Computed values

Crystal; Symmetry; System; Method; Longitudinal speed of sound in a polycrystal [km/s]; Transverse speed of sound in a polycrystal [km/s]; Elastic Debye temperature [K]; experimental value
ZrZn₃; Pm3̄m; -; PET-MAD-S 1.6 (machine-learned potential); 4.934; 2.756; 359.6; -
Ca3Sr; Pm-3m; -; DFT (r2SCAN); 3.718; 1.999; 184.8; -
R8 Si; -; -; SCC-DFTB (tight binding); 8.437; 4.913; 617.3; "Si (Fd-3m): longitudinal speed of sound 8430 m/s; Si (cubic, Fd-3m): transverse speed of sound 5.3 km/s; Si (phase not stated): Debye temperature 645 K (low temperature limit)"
cubic BaZrO3; Pm-3m; started as Pm-3m; MACE-MPA-0 (machine-learned potential); 6.654; 3.789; 503.7; Debye temperature 544 K (from elastic constants, ultrasonic pulse echo)
ordered Ga₀.₅Al₀.₅Sb; F4̄3m; -; MACE-MPA-0 (machine-learned potential); 4.260; 2.331; 249.5; -
KMnH₃; Pm3̄m; -; PET-OMat-S (machine-learned potential); 5.331; 3.452; 493.0; -
L12 Au3Ag; Pm-3m; -; PET-OMAD-S (machine-learned potential); 3.261; 1.284; 169.0; -
Cu2O; Pn-3m; -; MACE-MPA-0 (machine-learned potential); 4.589; 1.196; 172.1; longitudinal speed of sound 4.5 km/s (single crystal), Debye temperature 185 K (cuprite, low-temperature limit)
GeTiO3; Pm-3m; -; SevenNet-l3i5 (machine-learned potential); 8.069; 4.180; 613.8; -
LaPb₃; Pm3̄m; at the lattice parameters of LaSn₃; PET-OMAD-S (machine-learned potential); 2.774; 0.962; 109.1; -
rocksalt GeS; Fm3̄m; -; DFT (LDA); 5.697; 3.480; 432.2; -
cubic SrHfO₃; Pm3̄m; -; MACE-MPA-0 (machine-learned potential); 6.344; 3.670; 500.8; SrHfO3 (orthorhombic perovskite, Pnma): longitudinal speed of sound 6118 m/s (ceramic, 298 K, 91% dense, ultrasonic pulse-echo), transverse speed of sound 3531 m/s (ceramic, 298 K, 91% dense, ultrasonic pulse-echo), Debye temperature 490 K (ceramic, from elastic constants, 91% dense, ultrasonic pulse-echo)